1. tetragonal SrBe2P2 [I4/mmm]: r2SCAN meta-GGA V/N 17 Å^3/atom
2. Ti3NiB3 [Cmcm]: r2SCAN meta-GGA V/N 10 Å^3/atom
3. Sr2Co3O8 [P-1]: r2SCAN+U V/N 12 Å^3/atom
4. full-Heusler Fe2CrSi: DFT (PBE) V/N 11 Å^3/atom
5. Th4C2Cl5 [Immm]: r2SCAN meta-GGA V/N 23 Å^3/atom
6. triclinic SiC2F5 [P-1]: r2SCAN+rVV10 V/N 14 Å^3/atom
7. orthorhombic Na4SiSe4 [Pnma]: r2SCANh V/N 26 Å^3/atom; vs lab value: volume = 25.83 Å³/atom (294 K, diffraction)
8. tetragonal BaPd2Pb2 [I4/mmm]: r2SCAN meta-GGA V/N 27 Å^3/atom
9. orthorhombic Sr3VN3 [Cmcm]: r2SCAN+rVV10 V/N 18 Å^3/atom
10. tetragonal ThOs4B4 [P4_2/n]: r2SCAN meta-GGA V/N 13 Å^3/atom
11. trigonal Lu2O2Se [P-3m1]: DFT (PBE) V/N 17 Å^3/atom
12. Ac2VReO6 [Fm-3m]: r2SCAN meta-GGA V/N 13 Å^3/atom
13. cubic CoO2 [Pa-3]: r2SCAN+U V/N 9 Å^3/atom; vs lab value: CoO2 (Cm): volume = 10.12 Å³/atom (diffraction)
14. hexagonal Cs2CaNiCl6 [P-6m2]: r2SCAN meta-GGA V/N 30 Å^3/atom
15. ZnSnN2 [Pmc21]: r2SCAN meta-GGA V/N 13 Å^3/atom
16. monoclinic BaHg(CO3)2 [P2_1/c]: r2SCAN meta-GGA V/N 16 Å^3/atom
17. orthorhombic YMnOs [Imma]: r2SCAN meta-GGA V/N 18 Å^3/atom
18. Ba2VWO6 [Fm-3m]: HSE06 hybrid DFT V/N 13 Å^3/atom
19. monoclinic Li2GeTeO6 [C2]: r2SCAN meta-GGA V/N 11 Å^3/atom
20. Rb2TiF6 [P-3m1]: r2SCAN+rVV10 V/N 15 Å^3/atom
21. hexagonal K6TiTe4 [P6_3mc]: r2SCAN meta-GGA V/N 41 Å^3/atom
22. trigonal Ti2C [P-3m1]: r2SCAN meta-GGA V/N 13 Å^3/atom
23. monoclinic NaSi2BO6 [C2]: r2SCAN meta-GGA V/N 12 Å^3/atom
24. trigonal Li2Be6GeN6 [P-31m]: r2SCAN meta-GGA V/N 7 Å^3/atom